{"formula": "VTiZrSe6", "sg": "No. 8", "xc": "HSE06+D3(BJ)", "net magnetization [μB/atom]": 0.17}
{"formula": "Co3Mn", "sg": "No. 194", "case": "+2% biaxial strain in the (0001) plane, other dimensions held", "xc": "GGA-PBEsol", "mean NN distance [angstrom]": 2.414, "shortest Mn–neighbor distance in the first coordination shell [angstrom]": 2.414, "longest Mn bond length in the first coordination shell [angstrom]": 2.481}
{"formula": "Ag3Nb", "sg": "No. 129", "xc": "r²SCAN", "optical reflectivity at a wavelength of 589 nm [%]": 66.54, "refractive index at a wavelength of 589 nm": 2.079, "k at 589 nm": 3.921, "refractive index at a wavelength of 193 nm": 1.040, "k at 193 nm": 1.770}
{"formula": "Cr3Au5", "sg": "Cmmm", "case": "+3% biaxial strain in the (001) plane, other dimensions held", "xc": "PBEsol+DMFT", "remark": "not the ground state", "max. long-lived d moment (PM state) [μB]": 4.517, "instantaneous d-shell moment (maximum over sites) [μB]": 4.575}
{"formula": "CsCl-type ScAg", "case": "-1% biaxial strain in the (001) plane", "xc": "GGA-PBEsol", "remark": "without LO-TO splitting", "highest Γ-point phonon frequency [1/cm]": 170}
{"formula": "Nb2Si3C5", "sg": "I-4m2", "case": "-3.6% biaxial strain in the (001) plane, other dimensions held", "xc": "SevenNet-l3i5 (machine-learned potential)", "E(ε) − E(0) [meV atom⁻¹]": 41.46, "mean in-plane stress σ_∥ (positive = tensile) [GPa]": -15.81}
{"formula": "C26H20N2O4Se4", "sg": "C2/c", "xc": "r2SCAN+D3(BJ)", "E_form [eV atom⁻¹]": -0.12}
{"formula": "Cr2C", "sg": "No. 140", "xc": "WC", "E_form [eV atom⁻¹]": -0.02}
{"formula": "MgPb5Se2Te4", "sg": "P3m1", "xc": "HSE", "calculated energy gap [eV]": 1.16}
{"formula": "Ca4TeSF4", "sg": "No. 65", "case": "+1.2% uniaxial strain along [010]", "xc": "HSE", "calculated direct gap E_g,dir [eV]": 3.595, "median energy of optical transitions [eV]": 6.783}
{"formula": "V5Te2", "sg": "I4/mmm", "xc": "r2SCAN+D3(BJ)", "DOS near E_F (about ±0.2 eV) [states/eV per atom]": 0.897}
{"formula": "MnBa2O3", "sg": "No. 164", "case": "at 16 GPa", "xc": "HSE", "maximum local spin moment [μB]": 4.548}
{"formula": "Ru2DyBP", "sg": "No. 63", "xc": "MACE-MPA-0 (machine-learned potential)", "cell volume per atom [Å³/atom]": 15.1}
{"formula": "Co7Mo6", "sg": "No. 166", "case": "at 3 GPa", "xc": "EAM (force field)", "cell volume per atom [Å³/atom]": 13.4, "observed": "Co7Mo6 (R-3m) at ambient pressure: volume = 12.90 Å³/atom (diffraction)"}
{"formula": "CrAgF5", "sg": "No. 71", "case": "no spin", "xc": "GGA-PBEsol", "lattice parameter a [angstrom]": 3.716, "unit-cell edge length b [angstrom]": 6.695, "lattice parameter c [angstrom]": 8.156, "mass density [g/cm³]": 4.171, "mean NN distance [angstrom]": 1.885}
{"formula": "Zn2HgS2Se", "sg": "No. 156", "xc": "Stillinger-Weber (force field)", "B_0 [GPa]": 77}
{"formula": "CsBaP", "sg": "F-43m", "xc": "WC", "directional harmonic mean hole mass ⟨1/m_h*⟩⁻¹ [m_e]": 0.975, "median energy of optical transitions [eV]": 3.027}
{"formula": "Ni2MnCo7", "sg": "No. 156", "xc": "GGA-PBEsol", "remark": "doubtful", "calculated energy gap [eV]": 0.00}
{"formula": "α-AgSbS2", "sg": "C2/c", "case": "-1.2% biaxial strain in the (100) plane", "xc": "GGA-PBEsol", "remark": "doubtful", "directional harmonic mean hole mass ⟨1/m_h*⟩⁻¹ [m_e]": 0.425}
{"formula": "PbIr3B", "sg": "No. 166", "xc": "MACE-MPA-0 (machine-learned potential)", "B_0 [GPa]": 217}
{"formula": "In2B2Al3Sb7", "sg": "No. 160", "xc": "r²SCAN", "cell volume per atom [Å³/atom]": 27.8}
{"formula": "C16H11N3", "sg": "P-1", "case": "at 2 GPa", "xc": "rVV10", "directional harmonic mean hole mass ⟨1/m_h*⟩⁻¹ [m_e]": 1.664}
{"formula": "BiY", "sg": "No. 221", "case": "on the lattice of ScBi", "xc": "HSE", "calculated energy gap [eV]": 0.00, "observed": "unstrained BiY (Fm-3m): band gap = 0 eV (metallic, no gap)"}
{"formula": "B3N2As", "sg": "No. 156", "xc": "r²SCAN", "mass density [g/cm³]": 4.496, "mean NN distance [angstrom]": 1.635, "lattice parameter a [angstrom]": 2.851, "lattice parameter c [angstrom]": 7.102, "average distance from the N site to its 4 nearest neighbors [angstrom]": 1.677}
{"formula": "SnCuSb2", "sg": "No. 122", "xc": "r²SCAN", "lattice parameter a [angstrom]": 6.193, "lattice parameter c [angstrom]": 12.32, "mass density [g/cm³]": 5.985, "mean NN distance [angstrom]": 2.606, "shortest Sb–neighbor distance in the first coordination shell [angstrom]": 2.526, "longest Sb bond length in the first coordination shell [angstrom]": 2.526}
{"formula": "CrK2Se2", "sg": "No. 72", "xc": "GGA-PBEsol", "remark": "not the ground state", "net magnetization [μB/atom]": 0.80}
{"formula": "C7H4NiO2S7", "sg": "C2/c", "xc": "vdW-DF-cx", "cell volume per atom [Å³/atom]": 14.2, "observed": "volume = 15.38 Å³/atom (diffraction)"}
{"formula": "Nb6Sc2AsP3", "sg": "No. 38", "xc": "TM", "DOS near E_F (about ±0.4 eV) [states/eV per atom]": 0.506}
{"formula": "Ga2STe2", "sg": "C2/m", "case": "+3.6% shear strain between [001] and [010]", "xc": "r2SCAN+D3(BJ)", "directional harmonic mean hole mass ⟨1/m_h*⟩⁻¹ [m_e]": 0.409, "E(ε) − E(0) [meV atom⁻¹]": 1.062, "shearing stress (τ) [GPa]": 0.304}
{"formula": "NaSeO4", "sg": "No. 2", "xc": "optB88-vdW", "remark": "doubtful: it relaxed to a cell whose proportions differ from the given one's by over 8%", "E_form [eV atom⁻¹]": -0.92}
{"formula": "hexagonal Co2Ge", "xc": "r²SCAN", "DOS near E_F (about ±0.2 eV) [states/eV per atom]": 0.894}
{"formula": "Mo5Ta3", "sg": "No. 123", "xc": "PET-OMAD-S (machine-learned potential)", "Voigt–Reuss–Hill shear modulus [GPa]": 80.48, "E_VRH [GPa]": 216.2, "elastic modulus C11 [GPa]": 378.2, "elastic modulus C12 [GPa]": 159.2, "elastic modulus C13 [GPa]": 157.1, "elastic modulus C33 [GPa]": 368.7}